Within r²SCAN, NbVO5 (space group Pnma) is found to have an average volume per atom of 16.5 A^3/atom.
SrPd2Al (space group Pnma) was studied in r²SCAN, where its average volume per atom equals 20.3 A^3/atom.
Ag16Be7MnGe8S32 (space group I-4) was studied in r²SCANh, where its average volume per atom equals 20.0 A^3/atom.
MgRuB (space group Fddd) was studied in r²SCAN+rVV10, where its average volume per atom equals 13.0 A^3/atom.
Within r²SCAN, NaBiTe2 (space group R-3m) is found to have an average volume per atom of 33.0 A^3/atom.
Within r²SCAN+rVV10, Ag32RhSn7Se32 (space group Cm) is found to have an average volume per atom of 24.0 A^3/atom.
LaAg2Bi2 (space group Cmcm) was studied in r²SCAN+rVV10, where its average volume per atom equals 25.9 A^3/atom.
YAg16Ga15Te8S24 (space group P1) was studied in r²SCANh, where its average volume per atom equals 23.8 A^3/atom.
AuInTe2 (space group I-42m) was studied in r²SCAN+rVV10, where its average volume per atom equals 33.4 A^3/atom.
Within r²SCAN, Sr4LaSe5 (space group I4/mmm) is found to have an average volume per atom of 30.2 A^3/atom.
Within r²SCAN, Pb16Zr15WO48 (space group P1) is found to have an average volume per atom of 14.4 A^3/atom.
dicobalt silicate (space group Imma) was studied in r²SCAN+U, where its average volume per atom equals 9.9 A^3/atom. Measurements on it find a volume of 9.87 Å³/atom (diffraction).
Within r²SCAN+D4, GeSbSe (space group C2/m) is found to have an average volume per atom of 28.6 A^3/atom.
Within r²SCAN, KPt2Se3 (space group P-3m1) is found to have an average volume per atom of 26.1 A^3/atom.
laitakarite (Bi4Se3) (space group R-3m) was studied in r²SCAN+rVV10, where its average volume per atom equals 30.6 A^3/atom. In the lab, it shows a volume of 30.08 Å³/atom (diffraction).
Within r²SCAN+U+rVV10, Zr5Sn5O14 (space group P1) is found to have an average volume per atom of 15.0 A^3/atom.
Within r²SCAN+rVV10, Pt2Te (space group P63/mmc) is found to have an average volume per atom of 19.3 A^3/atom.
NbMnB3 (space group Cmcm) (no spin) was studied in r²SCAN, where its average volume per atom equals 8.8 A^3/atom.
Zn2TaN3 (space group Cmc21) (spin-unpolarized) was studied in HSE, where its average volume per atom equals 13.9 A^3/atom.
Within r²SCAN+rVV10, CaAlBi (space group I4/mmm) is found to have an average volume per atom of 26.5 A^3/atom.
PrSeF (space group P4/nmm) was studied in r²SCAN+rVV10, where its average volume per atom equals 19.7 A^3/atom.
Within r²SCAN, TiV3 (space group Cmmm) is found to have an average volume per atom of 14.5 A^3/atom.
Within r²SCAN, Nb2B3 (space group Cmcm) is found to have an average volume per atom of 10.1 A^3/atom.
Hf2Pt3Zn (space group P4mm) was studied in r²SCAN, where its average volume per atom equals 17.1 A^3/atom.